First-principles data

cubic BaEu$_{2}$MoO$_{6}$ in Fm$\bar{3}$m / PBE+U / maximum local spin moment: 6.740 μB
cubic Ni$_{4}$O$_{8}$PbTi in F$\bar{4}$3m, in the unit cell of Ni$_{4}$TiGeO$_{8}$ / DFT (LDA) / maximum local spin moment: 1.349 μB
ReMo3S7Se in No. 156, +1% biaxial strain in the (0001) plane / PBE+D3(BJ) / maximum local spin moment: 0.423 μB / strain energy per atom: 1.737 meV per atom / mean in-plane stress (negative in compression): 1.968 GPa
monoclinic F$_{2}$FeO$_{2}$Sb in C2/c, +2% (100) biaxial strain / DFT (LDA) / maximum local spin moment: 4.115 μB
tetragonal Ag$_{3}$LiV$_{8}$ in P4/mmm / DFT-PBE / maximum local spin moment: 0.000 μB
cobalt chloride, atomically thin sheet, both in-plane lattice constants changed by +3.6% / DFT (LDA) / maximum local spin moment: 2.412 μB / strain energy per atom: 15.74 meV per atom / mean normal membrane stress (tension positive): 1.877 N/m
rhombohedral Co$_{9}$MoV$_{2}$ in R3m / DFT-PBE / maximum local spin moment: 0.030 μB
orthorhombic EuSe$_{4}$Y$_{2}$ in Pnma / PBE+U / maximum local spin moment: 6.740 μB
cubic Ga$_{2}$Gd$_{3}$Pt$_{6}$ in Im$\bar{3}$m / PBE+U / maximum local spin moment: 6.950 μB
orthorhombic NaO$_{5}$V$_{2}$ in Pmn2$_{1}$ / PBE+U / maximum local spin moment: 1.010 μB
Sr2MnGaF9 in P21 / DFT-r2SCAN / maximum local spin moment: 4.590 μB
MgCrFeO4 in C2/c / PBE+U / maximum local spin moment: 4.300 μB
orthorhombic Br$_{2}$HfMnO$_{2}$ in Cmm2 / LDA+U / maximum local spin moment: 4.179 μB
filled skutterudite Fe$_{4}$LaSb$_{12}$ / DFT-PBE / maximum local spin moment: 0.330 μB
NbTiS4, sheet / RPBE / maximum local spin moment: 0.327 μB
tetragonal perovskite SRO in I4/mcm / DFT-PBE (remark: doubtful) / maximum local spin moment: 1.315 μB [lab value: SrRuO3 (Pnma): ordered moment = 1.4 μB (for Ru, at a low temperature, by neutron diffraction, on a powder)]
trigonal PtSe$_{6}$SnV in P3m1, +2% (0001) biaxial strain / HSEsol / maximum local spin moment: 1.901 μB
cubic F$_{6}$Fe$_{3}$O$_{6}$Sb$_{4}$ in I$\bar{4}$3m / DFT-r2SCAN / maximum local spin moment: 3.720 μB
BiPFe2O6 in R3m, spins alternating (10-11) planes / DFT (LDA) / maximum local spin moment: 3.572 μB
monoclinic F$_{8}$Mn$_{3}$Ni in P2/m / AM05 / maximum local spin moment: 4.553 μB
rhombohedral manganese orthotellurate in R$\bar{3}$ / mBJ (remark: not the ground state) / maximum local spin moment: 4.548 μB
MnCd2S3 in I-4m2 / r2SCAN+rVV10 / maximum local spin moment: 4.050 μB
Ti2Cl3Br3, sheet, +2% biaxial strain in its plane / PBE+rVV10L / maximum local spin moment: 0.836 μB
tetragonal O$_{6}$Pb$_{2}$TaTi in P4/mmm, -0.5% strain applied along the [100] axis / DFT-PBE (remark: doubtful) / maximum local spin moment: 0.464 μB